First-principles data

Q: What does HSE06 give for Sr2ScO3Cl in P4/nmm?
A: The calculated bandgap energy is 5.43 eV.

Task: estimate the HSE06 result for the (100) surface of Ti5Si in Cmmm (9.8 Å film).
Answer: calculated bandgap energy 0.00 eV

Task: estimate the PBEsol result for the (0001) surface of Ta2Mo5 in R-3m (12.8 Å film).
Answer: calculated bandgap energy 0.00 eV

Q: What does B3LYP give for ScNbO₄ (scandium niobate) in Cmmm, #65?
A: The calculated bandgap energy is 3.94 eV.
In experiments on ScNbO4 (monoclinic wolframite-type, P2/c), the band gap is 4.8 eV (powder, UV-vis diffuse reflectance).

Q: What does PBEsol+DMFT give for RuLiO₃ (001) in P2₁/m, #11 (7.1-Å-thick slab)?
A: The calculated bandgap energy is 0.00 eV.

Task: estimate the HSE12s result for In₅N₃As₂ in R3̄m, #166.
Answer: calculated bandgap energy 0.00 eV

Q: What does HSE06 give for the (001) surface of K2SnBr4 in C2/m (15.7 Å film)?
A: The calculated bandgap energy is 3.23 eV.

Task: estimate the r2SCAN result for a thin (100)-oriented layer of AlMoSb (~9 Å thick, outermost Al replaced by Ga).
Answer: calculated bandgap energy 0.00 eV

Task: estimate the HSE06 result for the (110) surface of La8PtAu2 in C2/m (10.0 Å film).
Answer: calculated bandgap energy 0.00 eV

Task: estimate the LDA result for Zr2ZnIn in Pmmm.
Answer: calculated bandgap energy 0.00 eV

Task: estimate the DD-RSH-CAM result for rocksalt cadmium sulfide.
Answer: calculated bandgap energy 1.57 eV
In experiments on CdS (phase not stated), the band gap is 2.42 eV (direct, bulk).

Task: estimate the r2SCAN result for the (110) surface of NbGa in I41/amd (7.7 Å film).
Answer: calculated bandgap energy 0.00 eV